DFT results

## In₂Ga₂Se₃Te, 2D slab, isotropic in-plane strain of +0.75%
DFT (PBE) results
remark: doubtful
conduction band minimum below the vacuum level: 4.1 eV

## VMoN₂ (P3̄m1), +1.5% biaxial strain parallel to (0001)
DFT (PBEsol) results
length of lattice vector a: 2.821 angstrom
c: 5.404 angstrom
ρ: 7.796 g/cm^3
average nearest-neighbor distance: 2.092 angstrom
smallest first-neighbour distance of vanadium: 2.067 angstrom
distance from V to its farthest first-shell neighbor: 2.067 angstrom

## B2 CuPd (Pm3̄m), +2% biaxial strain parallel to (001)
DFT (PBEsol) results
lowest zone-center optical phonon frequency (negative if imaginary): 209.8 cm^-1

## CsYCoF6 (P21/m)
DFT (r2SCAN) results
magnetic moment: 0.3 μB/atom

## ZrWMo₄N₆ (P3m1), +3% [11̄00] uniaxial strain
DFT (r2SCAN) results
average lateral strain: -0.698 %

## Cr3O4 (Fd-3m), at 8 GPa
DFT (PBEsol) results
remark: doubtful
density of states N(E) averaged over approximately EF ± 0.4 eV: 0.372 states/eV per atom
spin polarisation of the electronic states near the Fermi level: -85.47 %
largest on-site spin moment: 3.072 μB

## Pd₃Nb₂Se₈ (Pbam), -1.2% biaxial strain parallel to (010)
DFT (PBE) results
distance from Se to its farthest first-shell neighbor: 2.658 angstrom
relative change in the (010) interplanar spacing: 0.779 %

## PdNi6AgIn4 (Pmm2), +2.25% biaxial strain in the (001) plane
DFT (r2SCAN) results
density of states N(E) averaged over approximately EF ± 0.4 eV: 0.719 states/eV per atom

## TaSiCSn (Pmm2)
DFT (PBE) results
mean Fermi speed: 3.733 10⁵ m/s

## cubic double perovskite ScPb₂TaO₆
SevenNet-l3i5 (machine-learned potential) results
ΔE relative to P4/mmm: -22.01 meV/atom

## beta-Ga₂O₃ (C2/m)
DFT (PBEsol) results
volume per atom: 11 A^3/atom
experimental value: volume = 10.44 Å³/atom (273 K, diffraction)

## Lu₂ScIn₉ (P3̄m1)
PET-OMAD-S (machine-learned potential) results
lowest zone-center optical phonon frequency (negative if imaginary): 36.58 cm^-1